Nb5Ga3 (I4/mcm): theory against experiment

Lattice constant c. Calculations give 5.046 Å with vdW-DF3-opt2, 5.015 Å with PBEsol, 5.111 Å with RPBE, 5.042 Å with r2SCAN+D4, 5.033 Å with PBE0, 5.047 Å with r2SCANh, 5.014 Å with PBE+D3, 5.006 Å with HSEsol, 5.079 Å with PBE, 5.089 Å with BEEF-vdW, 4.976 Å with LDA, 5.102 Å with revPBE, 5.133 Å with LAK and 5.031 Å with revTPSS. In the lab it is 5.07 Å (W5Si3 type) and 5.06 Å (diffraction).

Band gap. Calculations give 0.00 eV with HSE06, 0.00 eV with r²SCAN, 0.00 eV with revTPSS, 0.00 eV with r2SCAN+SOC, 0.00 eV with BEEF-vdW and 0.00 eV with PBEsol. In the lab it is 0 eV (tetragonal, a metal, no gap).

Lattice constant a. Calculations give 10.27 Å with MS2, 10.19 Å with revPBE+D3, 10.17 Å with LDA, 10.24 Å with PBEsol, 10.3 Å with PBE0, 10.32 Å with r2SCAN-L, 10.41 Å with B3LYP, 10.46 Å with LAK, 10.55 Å with vdW-DF2, 10.31 Å with r²SCAN, 10.42 Å with RPBE, 10.36 Å with PBE, 10.29 Å with HSE06 and 10.29 Å with vdW-DF3-opt2. In the lab it is 10.32 Å (W5Si3 type), 10.306 Å (W5Si3 type) and 10.301 Å (diffraction).

Volume. Calculations give 16.98 Å³/atom with optB88-vdW, 16.7 Å³/atom with PBE0, 16.08 Å³/atom with LDA, 16.55 Å³/atom with vdW-DF-cx, 16.81 Å³/atom with r²SCAN, 16.15 Å³/atom with revPBE+D3, 16.46 Å³/atom with PET-OMAD-S (machine-learned potential), 16.68 Å³/atom with r2SCAN+rVV10, 16.41 Å³/atom with AM05, 16.55 Å³/atom with r2SCAN+D3, 16.71 Å³/atom with HSE06, 17.02 Å³/atom with PBE, 16.45 Å³/atom with PBEsol and 16.7 Å³/atom with SCAN. Measurements give 16.78 Å³/atom (diffraction).

Formation energy. Calculations give -0.328 eV/atom with rev-vdW-DF2, -0.444 eV/atom with LAK, -0.442 eV/atom with HSE06, -0.36 eV/atom with B3LYP, -0.225 eV/atom with BLYP, -0.462 eV/atom with HSEsol, -0.364 eV/atom with PBE+D3, -0.411 eV/atom with r²SCAN, -0.358 eV/atom with r2SCAN-L, -0.336 eV/atom with PBE, -0.37 eV/atom with PBEsol, -0.456 eV/atom with r2SCANh, -0.374 eV/atom with LDA and -0.475 eV/atom with PBE0. Measurements give -212 kJ/mol, or -0.2747 eV/atom (formation enthalpy, powder, high-temperature direct synthesis calorimetry) and -212 kJ/mol, or -0.275 eV per atom (formation enthalpy, give or take 0.018, by direct synthesis calorimetry).